Calculated properties

formula  symmetry  theory  volume [Å³/atom]  observed
CsCl-type OsTi  -  r²SCAN  14.6  volume 14.61 Å³/atom (diffraction)
AlInO₃  Pna2₁, No. 33  r²SCAN  11.3  -
BaGa2Al2Se7  Pmn21  r²SCAN  26.7  -
CdHgSbP₃  P4₁, No. 76  r²SCAN  26.1  -
LiMg2Si4As7  P21  LDA  21.9  -
Zr₅Ge₃  P6₃/mcm, No. 193  r²SCAN  19.9  -
TaAg₃Te₄  P4̄3m, No. 215  r2SCAN+rVV10  32.1  -
Mg₈GeSb  P4mm, No. 99  vdW-DF-cx  23.8  -